Computed values

tetragonal sodium tetrathioantimonate by HSE06 hybrid DFT -> computed smallest valence-to-conduction band separation at the same k-point 3.12 eV
CuIn5S8 (R-3m, no. 166) by HSEsol -> computed smallest valence-to-conduction band separation at the same k-point 1.45 eV, crystal density 4.92 g/cm3, decomposition energy ΔEd (compound minus competing phases) 11 meV atom⁻¹; vs experimental value: Cu0.5In2.5S4 (alloy, spinel, Fd-3m): density 4.85 g/cm³ (X-ray density); CuIn5S8 (alloy, Fd-3m): smallest direct gap 1.62 eV (300 K, photoresponse edge of a surface barrier)
LaSe2 (P21/c) by HSE06 hybrid DFT -> computed smallest valence-to-conduction band separation at the same k-point 1.30 eV, computed SOC-corrected band gap 0.72 eV; vs experimental value: LaSe2 (P21/c): band gap 1.06 eV (film, optical transmission)
ordered GeSe0.25S0.75 (P-1, no. 2) by HSE06 hybrid DFT -> computed smallest valence-to-conduction band separation at the same k-point 1.63 eV, computed SOC-corrected band gap 1.62 eV